DFT results

CsCu2Cl3 (cesium copper chloride) (space group Cmcm), biaxially strained by +4.5% in the (001) plane
functional: r²SCAN
unit cell dimension a: 10.25 Å
length of lattice vector b: 12.76 Å
lattice parameter c: 5.091 Å
ρ: 3.653 g/cm3
average nearest-neighbor distance: 2.530 Å
d_min(Cs–first shell): 3.579 Å
experimental value: CsCu2Cl3 (Cmcm): a = 9.49, b = 11.88, c = 5.61 Å (diffraction, on the paper's own axes)

MgZn2O3 (space group Cmc21), -3% biaxial strain in the (001) plane
functional: PBE
remark: doubtful
directionally averaged hole effective mass (harmonic mean): 0.761 m_e

RuRhCo2 (space group P4/mmm)
functional: PBE
formation enthalpy: 0.1 eV per atom

In2GaAlO6 (indium gallium aluminum oxide) (space group P-6m2), biaxially strained by -1.5% in the (0001) plane
functional: WC
remark: doubtful
directionally averaged hole effective mass (harmonic mean): 1.989 m_e

LiLaSb2 (lithium lanthanum antimonide) (space group P4/nmm), biaxially strained by -0.75% in the (001) plane
functional: PBEsol
energy difference ΔE with respect to the unstrained lattice: 0.632 meV atom⁻¹
mean in-plane stress σ_∥ (positive = tensile): -0.702 GPa

W6GaAl (space group Pm-3), +2.4% uniaxial strain along [110], other dimensions held
functional: PBEsol
average nearest-neighbor distance: 2.565 Å
d_min(Ga–first shell): 2.778 Å
first-shell Ga bond distance (max.): 2.826 Å

In3B3N5P (space group P3m1)
functional: TPSS
DOS near E_F (about ±0.4 eV): 0.170 states/eV per atom

CoNiSb2 (cobalt nickel antimonide) (space group P4mm)
functional: PBEsol
DOS near E_F (about ±0.2 eV): 0.776 states/eV per atom
average Fermi velocity: 3.239 10⁵ m/s